Computed values

Q: What does SCAN give for rock-salt BrNa?
A: The elastic constant C12 is 10.2 GPa and the elastic constant C13 is 10.2 GPa.
In experiments on BrNa (Fm-3m), the C12 is 9.86 GPa (4.2 K).